Within r2SCAN, C40 vanadium disilicide in P6₂22 is found to have a volumetric mass density of 4.746 g/cm3, an average nearest-neighbor distance of 2.472 Å, an a-axis lattice constant of 4.532 Å, a c of 6.321 Å and a shortest interatomic distance involving V of 2.489 Å. When it is measured, the density is 4.5 g/cm³ (hexagonal) and a = 4.571 Å (hexagonal).
AgLa in Pm3̄m was studied in PBEsol, where its volumetric mass density equals 7.758 g/cm3, its average nearest-neighbor distance equals 3.249 Å, its a-axis lattice constant equals 3.752 Å and its ⟨d_NN⟩ (Ag site, 8-fold coordination) equals 3.249 Å. In experiments on it, a = 3.815 Å (295 K).
Within PBEsol, Hf₂ZrNbN₄ in P4mm is found to have a volumetric mass density of 10.98 g/cm3, an average nearest-neighbor distance of 2.215 Å, an a-axis lattice constant of 3.169 Å, a c of 8.994 Å and a ⟨d_NN⟩ (Nb site, 6-fold coordination) of 2.247 Å.
Ti₃S₂Se₂Te₂ in P3m1 was studied in r2SCAN+D3(BJ), where its volumetric mass density equals 5.049 g/cm3, its average nearest-neighbor distance equals 2.534 Å, its a-axis lattice constant equals 3.557 Å, its c equals 18.63 Å and its ⟨d_NN⟩ (Ti site, 6-fold coordination) equals 2.577 Å.